Calculated properties

crystal; symmetry; system; experiment; functional; remark; result
RbKAl2Cl8; Cmmm; -; -; r²SCAN+rVV10; -; theoretical band gap 4.4 eV
ordered In1.5Ga0.5AsBi; P-4m2, No. 115; constrained to the In3GaAs2Sb2 lattice; -; MACE-MPA-0+D3(BJ) (machine-learned potential); -; "Hill-averaged shear modulus G_H 13.95 GPa; Hill-averaged Young's modulus 38.98 GPa; second-order elastic constant C11 83.75 GPa; second-order elastic constant C12 44.91 GPa; second-order elastic constant C13 59.45 GPa; second-order elastic constant C33 74.53 GPa"
AlB7N8; Cm, No. 8; -; -; r²SCAN+D3(BJ); -; "length of lattice vector a 14.32 angstrom; length of lattice vector b 2.557 angstrom; unit-cell parameter c 8.827 angstrom; calculated density 2.333 g/cm³; average distance from each atom to its closest neighbor 1.457 angstrom; angle β between the conventional lattice vectors a and c 109.0 deg"
hcp silver; -; -3.6% (0001) biaxial strain, out-of-plane dimension fixed; -; PBE+D3(BJ); -; "average DOS within approximately ±0.2 eV of the Fermi level 0.280 states/eV per atom; avg. Fermi velocity v_F 13.40 10⁵ m/s; half-trace of the in-plane stress tensor (compression negative) -12.19 GPa"
Mg14SiBi; Amm2; +1.5% biaxial strain in the (001) plane; -; rSCAN; -; theoretical band gap 0.0 eV
hexagonal zinc indium sulfide; P63mc, No. 186; -1% strain applied along the [1-100] axis; -; PBE+D3(BJ); without LO-TO splitting; highest Γ-point phonon frequency 370 cm⁻¹
CdZn2Te3; C2221, No. 20; biaxial ε_∥ = +2.25%, (100) plane; -; GLLB-SC; -; average electron effective mass 0.09 m_0
RuCo5; P-3m1; -1.2% biaxial strain in the (0001) plane; -; PBE; -; "length of lattice vector a 2.536 angstrom; unit-cell parameter c 24.36 angstrom; calculated density 9.684 g/cm³; average distance from each atom to its closest neighbor 2.479 angstrom; shortest Ru–X distance (X in the first shell) 2.536 angstrom; maximum first-shell Ru–neighbour separation r_max 2.653 angstrom"
Ba2WTeO8; I-4; -; -; PBE; doubtful; orientationally averaged effective hole mass (harmonic average) 3.678 m_0
silver cobalt oxide; R-3m, No. 166; -; -; PBE+U; -; theoretical band gap 1.3 eV
In3ScO6; R3; -3% biaxial strain in the (0001) plane; -; PBE; -; relative change in the (0001) interplanar spacing 3.096 %
ordered Sc0.5In0.5N; Pmn21, No. 31; +1.6% strain applied along the [001] axis; -; PBEsol; -; "orientationally averaged effective hole mass (harmonic average) 1.031 m_0; strain energy 0.866 meV/atom; uniaxial normal stress (compression negative) 1.221 GPa"
ordered Hf0.5Zr1.5V; Fd-3m, No. 227; -; -; PBE; -; mean atomic volume 20 Å^3/atom
Sc2Te3; -; sheet; -; r2SCAN; -; CBM depth below vacuum 4.7 eV
ordered TlMg0.5Zn0.5H3; Fm-3m, No. 225; -; -; HSEsol; doubtful: the step to a band edge, which was taken from another method's bands, may not hold here; theoretical band gap 1.5 eV
cubic lutetium dihydride; -; biaxial ε_∥ = +1%, (111) plane; unstrained LuH2 (Fm-3m): volume = 10.62 Å³/atom (diffraction); r2SCAN; -; mean atomic volume 11 Å^3/atom